Simulation summary

With r²SCAN, we obtain for a (010)-oriented monoclinic Al₂B₂N₃P surface (space group Cm, No. 8) (4.0 Å film) (remark: doubtful: it includes the strain energy of another functional's geometry) a surface energy of 1.25 J/m2.
With PBEsol, we obtain for a (100)-oriented tetragonal Pd₃Ag surface (space group I4/mmm, No. 139) (3.9 Å film) a surface energy of 1.69 J/m2.
Calculations on trigonal InAlAsP (space group P3m1, No. 156) with HSE06@PBE yield a computed widest gap near the Fermi level of 2.043 eV and a computed gap between filled and empty levels of 2.043 eV.
Calculations on a neutral sulfur-site vacancy (V_S) (site 2 of 3) in trigonal Al₄SeS₃ (space group P3m1, No. 156) (32-atom cell, from the pure elements) with PBEsol+D3 (remark: doubtful: it includes the strain energy of another functional's geometry) yield a defect formation energy of 3.81 eV.
With PBE, we obtain for rhombohedral LuGaO₃ (space group R3c, No. 161) (remark: doubtful) a hole mass (harmonic mean over directions) of 2.741 m_e.
Calculations on tetragonal silver(I) fluoride (AgF) (space group I4/mmm, No. 139) with PBE yield a volume of 15.9 Å³/atom. In the lab, AgF (Fm-3m) shows a volume of 14.89 Å³/atom (diffraction).
With HSE06@PBE, we obtain for rhombohedral In₄Al₄P₄Sb₃As (space group R3m, No. 160) a computed band gap of 0.78 eV.
With LDA, we obtain for Bi substituting for Sn (site 1 of 2) in Ag2Cu3NiSn2 (space group Amm2) (12.5% Bi) a density of states within about 0.4 eV of the Fermi level of 0.373 states/eV per atom.
Calculations on orthorhombic SnSiO₄ (space group Immm, No. 71) with PBE yield an energy of formation of -1.96 eV/atom.
With PBEsol, we obtain for monoclinic SnGe₄C (space group Cm, No. 8) a computed band gap of 0.00 eV.
Calculations on Ni substituting for Co (site 2 of 3) in CoFe (space group P3m1) (16.7% Ni) with BLYP yield a density of states within about 0.4 eV of the Fermi level of 1.318 states/eV per atom, a spin polarisation near the Fermi level of -18.24 %, a net spin moment of the cell of 21.51 μB and a largest spin moment on one atom of 2.347 μB.
With PBEsol, we obtain for the (100) surface of PdSeS (space group Pca21) (8.5 Å film) an ionization energy of 5.16 eV.
Calculations on the (110) surface of cubic CsO4Cl (space group F-43m) (11.4 Å film) with PET-OMat-S (machine-learned potential) (remark: doubtful: the cells may differ in a second way, such as a distortion that only some of them made, so their differences needn't come from the stated change) yield a surface energy of 0.12 J/m2.
With PBE, we obtain for a (110) film of gallium phosphide (GaP) (about 10 Å thick) an ionization energy of 5.29 eV.
Calculations on a neutral gallium self-interstitial (Gaᵢ) in tetragonal InGa₄N₅ (space group I-4, No. 82) (30-atom cell) with PBEsol (remark: doubtful: the moment doesn't fit the electron count, so bands are partly filled on this k-mesh) yield a net spin moment of the cell of 0.778 μB and a largest spin moment on one atom of 0.106 μB.
With r²SCAN, we obtain for orthorhombic Ga₂SeS (space group Pmn2₁, No. 31) a lattice constant a of 3.740 Å, a lattice constant b of 9.177 Å, a lattice constant c of 5.692 Å, a density of 4.258 g/cm³, a mean distance to the nearest neighbour of 2.385 Å and a shortest distance between two atoms of 2.321 Å.